First-principles data

Si37C35 (P3m1, No. 156)
functional: r²SCANh
net magnetic moment: 0.00 μB per atom

ordered Ge0.5Si0.5Se2 (P-42m, No. 111), orbitals: Ge Se Si
functional: the single-layer tool (HSE06, on r²SCAN+rVV10's structure)
band gap of a free layer in HSE06: 1.36 eV

Ra7H12Cl2 (P-6, No. 174)
functional: DFT-r2SCAN
volume: 22.0 Å³ per atom

BaSr7Zn8O16 (010) surface (Pm, No. 6)
functional: DFT-r2SCAN
surface energy: 1.26 J/m²

BaMo3O10 (P21/c)
functional: DFT-r2SCAN
density: 5.00 g/cm³
energy above competing phases: 6 meV/atom
cohesive energy: 5.74 eV/atom

CsHf8N11 (P-3m1, No. 164)
functional: DFT-r2SCAN
volume: 19.0 Å³ per atom

Na4Pd2P4H (P4/mnc, No. 128)
functional: r²SCAN+rVV10
formation energy: -0.43 eV per atom

Na2Mg2OS2 (I4/mmm, No. 139)
functional: DFT-HSE06
theoretical band gap: 4.45 eV

Ag15HgMoO4(AsO4)(SO4)2Te4 (P1, No. 1)
functional: DFT-r2SCAN
formation energy: -0.77 eV per atom

Cu7Si2 (C2/c, No. 15)
functional: DFT-r2SCAN
density: 7.96 g/cm³
energy above competing phases: 40 meV/atom
cohesive energy: 4.10 eV/atom
states at Fermi level: 0.28 per eV per atom

GdZr6ReO16 (I422, No. 97)
functional: DFT-r2SCAN
largest atomic moment: 6.88 μB
magnetisation: 0.00 T
lead of parallel spins over the best other order: -0.9 meV per magnetic atom

Chevrel-phase Mo3Te4
functional: DFT-r2SCAN
shear modulus: 15 GPa
Young's modulus: 39 GPa

zinc-blende GaN
functional: r²SCANh
formation energy: -0.67 eV per atom
experimental value: GaN (P63mc): formation enthalpy -160 kJ/mol, or -0.85 eV/atom

Ta6Ir2Pt5Sn7 (P1)
functional: DFT-r2SCAN
volume: 21.0 Å³ per atom

alpha-Cs2MoO4 (Pnma, No. 62), H_i
functional: the study of a defect (r²SCAN, against HSE06's band edges)
defect's formation energy in mid-gap, under the growth that favours it: 0.62 eV

PbBr2 (P-3m1, No. 164)
functional: DFT-HSE06
theoretical least direct gap: 3.37 eV
theoretical band gap with spin-orbit coupling: 2.70 eV
experimental value: PbBr2 (Pnma): band gap 4.23 eV (from exciton spectrum), optical gap 3.93 eV (8 K, two-photon excitation spectroscopy)

orthorhombic Mn2B (012) surface (Fddd, No. 70)
functional: DFT-r2SCAN
work function: 4.44 eV

Sb2Si2O7 (P-1, No. 2)
functional: DD-r²SCANH with spin-orbit coupling
excess of the least direct gap over the band gap by DD-r2SCANH: 0.11 eV

InBr (Cmcm, No. 63)
functional: r²SCAN+rVV10
shear modulus: 10 GPa
Young's modulus: 25 GPa

InAlTeO6 (P312, No. 149)
functional: r²SCAN+rVV10, averaged at 300 K
mean hole mass: 4.82 mₑ

LiCuO2 (P21/c, No. 14)
functional: DFT-r2SCAN
bulk modulus: 88 GPa

BaPtO3 (P63cm, No. 185)
functional: DFT-HSE06
theoretical band gap: 3.70 eV

ZnIn2SnP4 (I-42m, No. 121)
functional: r²SCAN+rVV10
net magnetic moment: 0.00 μB per atom

Ag4MgNi3O8 (R-3m)
functional: DFT-r2SCAN
remark: the magnetic order is undecided
net magnetic moment: 0.00 μB per atom

InTh5Te4 (P2/m, No. 10), spin polarization neglected
functional: r²SCAN+rVV10
theoretical band gap: 0.00 eV

Ba3InN (Pm-3m, No. 221)
functional: DFT-r2SCAN
theoretical band gap: 0.00 eV

hexagonal Laves phase Mn2Co3Ge (11-20) surface (P63/mmc, No. 194)
functional: DFT-r2SCAN
surface energy: 1.88 J/m²

CsCu2VS4 (P2221, No. 17)
functional: r²SCAN+rVV10
shear modulus: 17 GPa
Young's modulus: 42 GPa

MoTe2 (0001) surface (P63/mmc, No. 194), against: TiO2
functional: HSE06, as a correction to r²SCAN+rVV10
ionisation energy by HSE06: 4.82 eV
electron affinity by HSE06: 3.94 eV
experimental value: ionisation energy 4.9 eV ((0001) face, photoemission); MoTe2 (P63/mmc): electron affinity 4.14 eV (film, 5.6 nm, UPS valence edge combined with the Tauc gap)

BaSr2VO5 (I4/mcm, No. 140)
functional: DFT-r2SCAN
remark: the magnetic order is undecided
largest atomic moment: 0.69 μB
magnetisation: 0.00 T
lead of parallel spins over the best other order: 0.0 meV per magnetic atom

Mg15Ni16CrO32 (I4/mmm)
functional: r²SCAN+U
density: 5.25 g/cm³

La3VO7 (P63, No. 173)
functional: DFT-HSE06
theoretical band gap: 4.26 eV